First-principles data

| crystal | space group | system | expt. | method | remark | result |
|---|---|---|---|---|---|---|
| barium magnesium fluoride (BaMgF4) | No. 36 | - | bulk modulus 60.65 GPa (orthorhombic, 293 K, adiabatic, Hill average of single-crystal constants, ultrasonic pulse) | vdW-DF2 | - | bulk modulus 58 GPa |
| rubidium terbium selenide (RbTbSe2) | No. 166 | after r2SCAN+rVV10 structural relaxation | - | r2SCANh | 4f levels left out | computed direct gap Eg^dir 3.57 eV |
| Heusler Ni2TiIn | - | - | - | vdW-DF3-opt2 | - | volume per atom 14.0 Å³/atom |
| tetragonal spinel ZnMn2O4 | - | - | - | PBE | - | spin magnetic moment of Mn 3.10 μ_B |
| Be | No. 194 | - | a = 2.29, c = 3.61 Å (α, hcp (A3)) | rVV10 | - | lattice parameter along the a axis 2.252 Å; unit-cell edge length c 3.554 Å |
| nickel tungsten oxide (NiWO4) | No. 13 | - | a = 4.599, b = 5.664 Å (monoclinic wolframite, 300 K, powder XRD, on the paper's own axes) | LDA | - | lattice parameter along the a axis 4.450 Å; lattice parameter b 5.541 Å; unit-cell edge length c 4.848 Å; unit-cell angle β 89.83 deg |
| orthorhombic EuF3 | - | - | - | optB86b-vdW | - | spin magnetic moment of Eu 5.94 μ_B |
| wurtzite InN | P63mc | - | a = 3.533, c = 5.692 Å | HSE06 | - | lattice parameter along the a axis 3.538 Å; unit-cell edge length c 5.702 Å |